First-principles data

rhombohedral NaYSe₂ in #166 was studied in PBEsol, where its ρ equals 4.489 g/cm^3, its average nearest-neighbor distance ⟨d_NN⟩ equals 2.885 angstrom, its unit cell dimension a equals 4.087 angstrom, its unit-cell parameter c equals 20.70 angstrom and its ⟨d_NN⟩ (Y site, 6-fold coordination) equals 2.845 angstrom. In experiments on it, a = 4.118, c = 20.82 Å (α-NaFeO2 type, hexagonal axes).
Within PBEsol, sphalerite-type CdSe is found to have a ρ of 5.626 g/cm^3, an average nearest-neighbor distance ⟨d_NN⟩ of 2.637 angstrom, a unit cell dimension a of 6.091 angstrom and a ⟨d_NN⟩ (Se site, 4-fold coordination) of 2.637 angstrom. In the lab, it shows a density of 5.67 g/cm³ (zincblende) and a = 6.05 Å (sphalerite, 298 K).
Within PBEsol, tetragonal GaInN₂ in #122 is found to have a ρ of 6.647 g/cm^3, an average nearest-neighbor distance ⟨d_NN⟩ of 2.006 angstrom, a unit cell dimension a of 4.763 angstrom, a unit-cell parameter c of 9.362 angstrom and a ⟨d_NN⟩ (Ga site, 4-fold coordination) of 1.956 angstrom.
Within PBEsol, fluorite-type AuAl₂ is found to have a ρ of 7.720 g/cm^3, an average nearest-neighbor distance ⟨d_NN⟩ of 2.598 angstrom, a unit cell dimension a of 5.999 angstrom and a ⟨d_NN⟩ (Al site, 4-fold coordination) of 2.598 angstrom. When AuAl2 (Fm-3m) is measured, the density is 7.5 g/cm³ (C1) and a = 6 Å (face-centred cubic).
C15 Laves phase BaRh₂ was studied in r2SCAN, where its ρ equals 9.391 g/cm^3, its average nearest-neighbor distance ⟨d_NN⟩ equals 2.938 angstrom, its unit cell dimension a equals 7.859 angstrom and its ⟨d_NN⟩ (Ba site, 16-fold coordination) equals 3.294 angstrom. As measured, it has a = 7.872 Å (powder).
tetragonal BePd₂ in #139 was studied in PBEsol, where its ρ equals 10.11 g/cm^3, its average nearest-neighbor distance ⟨d_NN⟩ equals 2.391 angstrom, its unit cell dimension a equals 2.743 angstrom, its unit-cell parameter c equals 9.686 angstrom and its ⟨d_NN⟩ (Be site, 10-fold coordination) equals 2.461 angstrom. In experiments on it, a = 2.75, c = 9.715 Å (295 K, powder X-ray diffraction).
Within PBEsol, tetragonal HfVB₂ in #123 is found to have a ρ of 8.956 g/cm^3, an average nearest-neighbor distance ⟨d_NN⟩ of 2.258 angstrom, a unit cell dimension a of 3.210 angstrom, a unit-cell parameter c of 4.516 angstrom and a ⟨d_NN⟩ (B site, 6-fold coordination) of 2.266 angstrom.
CaCu5-type LaCu₅ in #191 was studied in PBEsol, where its ρ equals 8.338 g/cm^3, its average nearest-neighbor distance ⟨d_NN⟩ equals 2.575 angstrom, its unit cell dimension a equals 5.093 angstrom, its unit-cell parameter c equals 4.048 angstrom and its ⟨d_NN⟩ (La site, 18-fold coordination) equals 3.149 angstrom. Measurements on it find a = 5.18, c = 4.13 Å (D2d).
hexagonal PtGe in #186 was studied in r2SCAN, where its ρ equals 12.29 g/cm^3, its average nearest-neighbor distance ⟨d_NN⟩ equals 2.462 angstrom, its unit cell dimension a equals 3.175 angstrom, its unit-cell parameter c equals 8.282 angstrom and its ⟨d_NN⟩ (Pt site, 4-fold coordination) equals 2.471 angstrom.
hcp Sn was studied in r2SCAN, where its ρ equals 7.288 g/cm^3, its average nearest-neighbor distance ⟨d_NN⟩ equals 3.334 angstrom, its unit cell dimension a equals 3.406 angstrom, its unit-cell parameter c equals 5.386 angstrom and its minimum Sn–neighbor distance d_min equals 3.334 angstrom. In the lab, Sn (white tin, I41/amd) shows a density of 7.28 g/cm³ (293 K).
Within PBEsol, PtCuAl in Imm2 is found to have a ρ of 11.82 g/cm^3, an average nearest-neighbor distance ⟨d_NN⟩ of 2.609 angstrom, a unit cell dimension a of 2.783 angstrom, a cell parameter along the b axis of 3.538 angstrom, a unit-cell parameter c of 8.152 angstrom and a ⟨d_NN⟩ (Pt site, 12-fold coordination) of 2.673 angstrom.
Within r2SCAN, rhombohedral LiNCO in #160 is found to have a ρ of 1.918 g/cm^3, an average nearest-neighbor distance ⟨d_NN⟩ of 1.435 angstrom, a unit cell dimension a of 3.213 angstrom, a unit-cell parameter c of 14.23 angstrom and a ⟨d_NN⟩ (Li site, 6-fold coordination) of 2.193 angstrom.
cubic NaI in #225 was studied in PBEsol, where its ρ equals 3.786 g/cm^3, its average nearest-neighbor distance ⟨d_NN⟩ equals 3.203 angstrom, its unit cell dimension a equals 6.407 angstrom and its ⟨d_NN⟩ (Na site, 6-fold coordination) equals 3.203 angstrom. Experimentally, NaI (Fm-3m) has a density of 3.67 g/cm³ and a = 6.46 Å (rock-salt (B1), 298 K).
Within PBEsol, hexagonal ZnCu in #194 is found to have a ρ of 8.663 g/cm^3, an average nearest-neighbor distance ⟨d_NN⟩ of 2.565 angstrom, a unit cell dimension a of 2.626 angstrom, a unit-cell parameter c of 8.276 angstrom and a ⟨d_NN⟩ (Zn site, 12-fold coordination) of 2.595 angstrom. Experimentally, ZnCu (zhanghengite, Pm-3m) has a density of 8.32 g/cm³ (calculated from X-ray cell).
Within PBEsol, tetragonal MoAl₂ in #123 is found to have a ρ of 4.437 g/cm^3, an average nearest-neighbor distance ⟨d_NN⟩ of 2.645 angstrom, a unit cell dimension a of 4.523 angstrom, a unit-cell parameter c of 2.742 angstrom and a ⟨d_NN⟩ (Mo site, 10-fold coordination) of 2.664 angstrom.
LuPdGe in P63mc was studied in PBEsol, where its ρ equals 10.71 g/cm^3, its average nearest-neighbor distance ⟨d_NN⟩ equals 2.655 angstrom, its unit cell dimension a equals 4.333 angstrom, its unit-cell parameter c equals 6.751 angstrom and its ⟨d_NN⟩ (Pd site, 7-fold coordination) equals 2.749 angstrom.
L12 NbRh₃ was studied in PBEsol, where its ρ equals 11.73 g/cm^3, its average nearest-neighbor distance ⟨d_NN⟩ equals 2.719 angstrom, its unit cell dimension a equals 3.845 angstrom and its ⟨d_NN⟩ (Nb site, 12-fold coordination) equals 2.719 angstrom. Experimentally, it has a = 3.865 Å (diffraction).
α-Ca was studied in PBEsol, where its ρ equals 1.640 g/cm^3, its average nearest-neighbor distance ⟨d_NN⟩ equals 3.857 angstrom, its unit cell dimension a equals 5.455 angstrom and its ⟨d_NN⟩ (Ca site, 12-fold coordination) equals 3.857 angstrom. In experiments on it, the density is 1.54 g/cm³ (cubic) and a = 5.582 Å (fcc).
Within r2SCAN, tetragonal AlScIn₂N₄ in #119 is found to have a ρ of 6.517 g/cm^3, an average nearest-neighbor distance ⟨d_NN⟩ of 2.145 angstrom, a unit cell dimension a of 4.520 angstrom, a unit-cell parameter c of 8.919 angstrom and a ⟨d_NN⟩ (Al site, 6-fold coordination) of 2.177 angstrom.
Within PBEsol, tetragonal NbRhCo₂ in #123 is found to have a ρ of 10.42 g/cm^3, an average nearest-neighbor distance ⟨d_NN⟩ of 2.598 angstrom, a unit cell dimension a of 3.703 angstrom, a unit-cell parameter c of 3.645 angstrom and a ⟨d_NN⟩ (Nb site, 12-fold coordination) of 2.605 angstrom.
cubic Ca₃GeP in #221 was studied in PBEsol, where its ρ equals 2.469 g/cm^3, its average nearest-neighbor distance ⟨d_NN⟩ equals 2.880 angstrom, its unit cell dimension a equals 5.319 angstrom and its ⟨d_NN⟩ (P site, 6-fold coordination) equals 2.660 angstrom.
body-centered tetragonal In was studied in PBEsol, where its ρ equals 7.457 g/cm^3 and its average nearest-neighbor distance ⟨d_NN⟩ equals 3.280 angstrom. When In (I4/mmm) is measured, the density is 7.31 g/cm³ (distorted ccp).
Within PBEsol, cubic LiCa₃ in #221 is found to have a ρ of 1.456 g/cm^3, an average nearest-neighbor distance ⟨d_NN⟩ of 3.715 angstrom, a unit cell dimension a of 5.254 angstrom, an average bond length from Ca to its 12 closest atoms of 3.715 angstrom and an average bond length from Li to its 12 closest atoms of 3.715 angstrom.
Within PBEsol, blue gold (AuIn₂) (under biaxial strain of -3% in the (001) plane) is found to have a ρ of 10.39 g/cm^3, an average nearest-neighbor distance ⟨d_NN⟩ of 2.811 angstrom, a distance from gold to the closest atom in its first coordination shell of 2.811 angstrom, a d_max from Au to its first coordination shell of 2.811 angstrom and a strain along the (001) plane normal of 3.893 %. As measured, unstrained AuIn2 (Fm-3m) has a density of 10.3 g/cm³.